bare monoclinic HfO2(001), surface Hf atom (bonded to 5 O, and to O of the adsorbate; 0.9 Å below the adsorbate-free surface's top heavy atom) beside reacted acetic acid (split into C2H3O (on Hf and O) and OH (on Hf)), coverage 0.95 per nm² | PBEsol ΔSCF on r2SCAN+rVV10 geometries (remark: its lab check passed, but had no case like this; the surface is metastable, as it has a lower form; other products may be lower; less sure for a transition metal in a compound) | core-level Hf 4f7/2 binding-energy shift (relative to the substrate's own line): -0.08 eV
CO₂(ads) → CO(ads) + O(ads) on Mo(110) with a preadsorbed CO density of 10.7 nm⁻², 1.12 nm² cell | harmonic transition-state theory on rev-vdW-DF2 (remark: this method missed its lab check on clean surfaces' barriers; the saddle is mainly another motion than the bond's breaking) | log10 of the forward rate constant in s⁻¹ (200 °C): 7.6 | log10 of the forward rate constant in s⁻¹ (300 °C): 8.0 | log10 of the forward rate constant in s⁻¹ (400 °C): 8.4 | log10 of the backward rate constant in s⁻¹ (300 °C, per site at unit coverages): 0.8
wz-Al₀.₇₅Sc₀.₂₅N with a cation-site In concentration of 8.33%, stress-free, one quasi-random Al32Sc12In4N48 cell | r2SCAN+rVV10 | mean Bader charge of Al: 2.49 e | mean Bader charge of In: 1.54 e | mean Bader charge of Sc: 1.89 e | mean Bader charge of N: -2.26 e
the gas-phase dissociative ionization e⁻ + InF2Br → InFBr + F⁺ + 2 e⁻ | r2SCAN-D4//ωB97X-D3(BJ) (remark: not checked against measurements) | thermochemical threshold energy at 0 K: 21.87 eV
the aqueous cleavage of the Si-C bond of SiF3-CH3 (a cluster model of a low-k organosilicate) by water, 2 further explicit waters, in pure water, associative path | ωB97M-V/SMD//B3LYP-D4 (remark: this method missed its lab check) | Gibbs energy of the product complex relative to the separated reactants (25 °C): -60.6 kJ/mol
diamond cubic elemental silicon, N in an interstitial position neighboring a substitutional C impurity, charge 0, spin 1/2, about C1 symmetry, nucleus: Si with 4 Si at 2.36 to 2.45 Å, 3.37 Å from the atom with the most spin | r2SCAN on HSE06 geometries (remark: the isotropic part lacks core polarization) | isotropic ²⁹Si hyperfine coupling a: -72.6 MHz | axial ²⁹Si hyperfine coupling b (A∥ = a + 2b): 3.40 MHz
silicon nitride wet-etch step in which H2O cleaves the Si-N bond of the model cluster Si(OH)₃-N(SiH₃)₂ in aqueous solution, 3 further explicit waters, in pure water, associative path | B3LYP-D4/C-PCM (remark: this method missed its lab check; ωB97M-V's Si-N barriers are far below those from measured etch rates) | Gibbs energy rise at 25 °C (between the two points that set ωB97M-V's barrier): 108.3 kJ/mol
Cl substituting for Al at the coincidence interface of Al3Sc(111) with N-terminated TiN(111), one solute atom per 0.87 nm², matched at 1:4 surface cells, rotated by 0°, TiN strained by -3.4% and -3.4% | r²SCAN (remark: not checked against measurements; an idealized interface, with no sites tried inside the TiN; the fracture surfaces are metastable; the conductor would break within itself first) | free-surface segregation energy from a substitutional site in bulk Al3Sc (negative if bound) (solute on the TiN fracture surface): -2.26 eV
SrNi2P2 (I4/mmm), r2SCAN structure | HSE06 | ballistic conductance per area (across the (001) plane): 0.381 ×10¹⁵ S/m² | ballistic conductance per area (across the (100) plane): 0.800 ×10¹⁵ S/m² | ballistic conductance per area (across the (110) plane): 0.772 ×10¹⁵ S/m² | ballistic conductance per area (across the (101) plane): 0.772 ×10¹⁵ S/m² | ballistic conductance per area (across the (111) plane): 0.758 ×10¹⁵ S/m²
3L MoS₂ (AbA CaC AbA), sites lettered from the bottom, anions in capitals, doped by two symmetric gates, carriers at 300 K, atoms held fixed | rev-vdW-DF2 (remark: not checked against measurements) | share of the carriers on layer 1 from the bottom with 3×10¹³ holes per cm²: 0.25 | share of the carriers on layer 2 from the bottom with 3×10¹³ holes per cm²: 0.50 | share of the carriers on layer 3 from the bottom with 3×10¹³ holes per cm²: 0.25 | share of the carriers on layer 1 from the bottom with 1×10¹³ holes per cm²: 0.23 | share of the carriers on layer 2 from the bottom with 1×10¹³ holes per cm²: 0.54 | share of the carriers on layer 3 from the bottom with 1×10¹³ holes per cm²: 0.23
zinc-blende gallium(III) arsenide (F4̄3m, No. 216), H in an interstitial position neighboring an As vacancy, charge +1, spin 1/2, about Cs symmetry, nucleus: As with 4 Ga at 2.45 Å, 6.22 Å from the atom with the most spin | r2SCAN on HSE06 geometries (remark: this charge is never the stable one) | net spin on the atom (in its Voronoi cell): 0.018 electrons
Cu (Fm-3m), (100) surface, unreconstructed | RPBE on rescaled PBEsol geometries (remark: not checked against measurements) | work function: 4.31 eV [observed: work function 4.59 eV (single crystal, (100) face, photoelectric yield)]
the gas-phase reaction Ti(C5Me5)(OMe)3 + SiH4 → Ti(C5Me5)H(OMe)2 + SiH3(OMe) | PBE0-D3(BJ) (remark: not checked against measurements) | reaction enthalpy at 298 K: 46.7 kJ/mol | reaction entropy at 298 K and 1 bar: 33 J/(mol K)
gaseous WSCl⁻, anion of: chlorosulfidotungsten | ωB97M-V//ωB97X-D3(BJ) (remark: a ground state's spin is unsure) | ground-state spin multiplicity: 3
gas-phase reaction Mg(SiMe3)2 → Mg(SiMe3) + SiMe3 | a collision-limit estimate on r2SCAN-D4//PBE0-D3(BJ) (remark: not checked against measurements) | log10 of an upper bound on the high-pressure rate constant in s⁻¹ (200 °C): -3.1 | log10 of an upper bound on the high-pressure rate constant in s⁻¹ (300 °C): 0.7 | log10 of an upper bound on the high-pressure rate constant in s⁻¹ (400 °C): 3.4
oxygen vacancy near the a-SiO₂/β-Ga₂O₃(2̄01) interface, 1.0 Å into the β-Ga2O3 from interface 1, total charge 0, reaction: the O vacancy + H2 → 2 H on its cations | HISS (remark: one path at one site in one model; not checked against measurements) | forward barrier: 1.94 eV | reverse barrier: 2.35 eV | reaction energy (final less initial state): -0.41 eV